Simulation summary

[DD-r²SCANH with spin-orbit coupling] BaCu2SnS4 (space group P3_121): computed band gap = 1.6 eV; vs experiment: band gap 1.96 eV (powder)
[DFT-r2SCAN] Ru2SiB2 (space group I4/mmm), (103) surface: surface energy σ = 2.2 J/m^2
[DFT-r2SCAN] Zr3N2 (space group R-3c): γ (most stable face and termination) = 1.93 J/m^2
[r²SCAN+U] double perovskite Bi2NiMnO6 (space group P2_1/c), neutral vacant O site, in the oxygen-rich limit: formation energy E_f = 2.9 eV
[DFT-r2SCAN] Y3PtAg2(10-13) surface (space group P-3m1): surface energy σ = 1.1 J/m^2
[DFT-r2SCAN] V2TcRu (space group Fm-3m), (210) surface: surface energy σ = 3.1 J/m^2
[r²SCAN+rVV10] CsSnSe3 (space group P-1), (100) surface: surface energy σ = 0.3 J/m^2
[DFT-r2SCAN] Co6Sn2B (space group Fm-3m): magnetic moment = 0.0 μB per atom
[RPBE] In2BiTe(0001) surface (space group P-3m1): *CO adsorption energy ΔE from RPBE = -0.01 eV
[DFT-r2SCAN] CoCu3Al4(1 0 4) surface (space group P4/mmm): surface energy σ = 1.3 J/m^2
[DFT-HSE06] MgZn3O4 (space group Pmc21): formation energy from the elements = -1.8 eV per atom
[r²SCAN+rVV10] SrLaO2(O2) (space group Cm): formation energy from the elements = -2.6 eV per atom
[r²SCAN+rVV10] TiZn2In (space group P4/mmm): rigidity modulus = 67 GPa, Young's modulus (Y) = 168 GPa
[r²SCAN+rVV10] Ba2Rh2In(1 1 -2) surface (space group C2/c): surface energy σ = 0.8 J/m^2
[DFT-r2SCAN] SrMnSbF (space group P4/nmm): computed band gap = 0.9 eV
[DD-RSH-CAM with spin-orbit coupling] BaPbSi2O6 (space group Cmcm): computed band gap = 6.5 eV